Simulation summary

monoclinic Na2WTcO6 (P2_1/c, no. 14), element: Tc by PBEsol+U+V => mean U by linear response 5.36 eV, mean V to the ligands by linear response 1.57 eV, d share of the valence-band top by PBEsol+U+V 31 %
hexagonal SnNb3S6 (P-6m2, no. 187) by DFT (r2SCAN) => energy of formation -1.12 eV/atom
CsBi2BS5 (C2/m), no spin by r²SCAN+rVV10 => volume 27.2 Å³/atom
monoclinic LaNiAc2O6 (P2/m, no. 10) by DFT (r2SCAN) (remark: the magnetic order is undecided) => net moment 0.10 μB/atom
LaLuO3 (Pnma), no spin by DFT (r2SCAN) => bulk modulus 155 GPa
tetragonal CuFeVS4 (P-42c, no. 112) by DFT (r2SCAN) => largest atomic moment 3.19 μB, magnetisation 0.00 T, lead of parallel spins over the best other order -29.8 meV per magnetic atom
trigonal TaGeSi (P3_212, no. 153) by DFT (r2SCAN) => shear modulus 136 GPa, Young's modulus 325 GPa
rhombohedral CaPb2Br6 (R-3m, no. 166) by hybrid DFT (HSE06) => theoretical band gap 3.52 eV
orthorhombic ZrMnAs (Pnma, no. 62) by DFT (r2SCAN) => density 7.39 g/cm³, energy above competing phases 21 meV/atom, cohesive energy 4.80 eV/atom, states at Fermi level 0.60 per eV per atom
triclinic Sc5InAl2O12 (P1, no. 1) by DFT (r2SCAN) => theoretical band gap 4.94 eV
tetragonal CaNiN (P4_2/mmc, no. 131) by r²SCAN+rVV10 => volume 14.4 Å³/atom; vs measured: volume 14.98 Å³/atom (diffraction)
trigonal Hg2O (P3_112, no. 151) by r²SCAN+rVV10 => theoretical band gap 0.50 eV